First-principles data

- Ta2Nb2CN2 (F222, no. 22): PBEsol lattice constant a 6.191 Å, lattice constant b 6.204 Å, lattice constant c 8.624 Å, density 11.79 g/cm³, mean distance to the nearest neighbour 2.166 Å, mean distance from C to its 6 nearest neighbours 2.177 Å
- ordered In0.5Ga0.25Al0.25Sb (P-42m, no. 111), Mg on the In site (Mg_In), x_Mg = 12.5%: PBE lattice constant a 6.394 Å, lattice constant c 6.457 Å, mean distance from the doped site to its 4 nearest neighbours 2.797 Å, change in volume per atom -0.688 %
- sodium nitrite (NaNO2) (Imm2, no. 44), S on the N site (S_N), sublattice concentration 1/8: PBEsol lattice constant a 3.511 Å, lattice constant b 5.460 Å, lattice constant c 5.619 Å, mean distance from the doped site to its 2 nearest neighbours 1.519 Å, change in volume per atom 1.557 %
- half-Heusler TiPtGe (F-43m, no. 216): PBE lattice constant a 5.987 Å, density 9.766 g/cm³, mean distance to the nearest neighbour 2.593 Å, shortest distance between two atoms 2.593 Å [measured: a = 5.935 Å (powder, diffraction)]
- Si8C7Ge (Pm, no. 6), As on the C site (As_C) (site 5 of 7), x_As = 7.14%: PBEsol lattice constant a 5.519 Å, lattice constant b 3.161 Å, lattice constant c 11.01 Å, mean distance from the doped site to its 4 nearest neighbours 2.328 Å, change in volume per atom 3.720 %
- ordered In0.2Ga0.8P0.4As0.6 (R3m, no. 160), Bi on the As site (Bi_As) (next to 3 Ga and 1 In), x_Bi = 16.7%: PBE lattice constant a 4.104 Å, lattice constant c 50.52 Å, mean distance from the doped site to its 4 nearest neighbours 2.736 Å, change in volume per atom 3.782 %
- WReO6 (Pmma, no. 51), As on the O site (As_O) (site 1 of 5), x_As = 4.17%: PBEsol lattice constant a 5.480 Å, lattice constant b 3.747 Å, lattice constant c 10.69 Å, mean distance from the doped site to its 2 nearest neighbours 2.091 Å, change in volume per atom 1.997 %
- ScGaAl2O6 (R3): PBE lattice constant a 5.001 Å, lattice constant c 13.67 Å
- Ni2SSe (P-6m2): PBEsol lattice constant a 3.524 Å, lattice constant c 5.118 Å, density 6.890 g/cm³, mean distance to the nearest neighbour 2.391 Å, shortest distance between two atoms 2.377 Å
- ordered In1.5Ga0.5O3 (R3, no. 146): PBEsol lattice constant a 5.392 Å, lattice constant c 14.23 Å
- A15 triniobium aluminide, Fe on the Al site (Fe_Al), sublattice concentration 1/8: PBEsol lattice constant a 5.123 Å, mean distance from the doped site to its 12 nearest neighbours 2.822 Å, change in volume per atom -0.940 %
- ordered Sn0.5Ge0.5S2 (I4_1/a, no. 88), Sb on the Ge site (Sb_Ge), sublattice concentration 1/10: PBE+D3(BJ) lattice constant a 5.156 Å, lattice constant c 21.71 Å, mean distance from the doped site to its 4 nearest neighbours 2.513 Å, change in volume per atom 1.034 %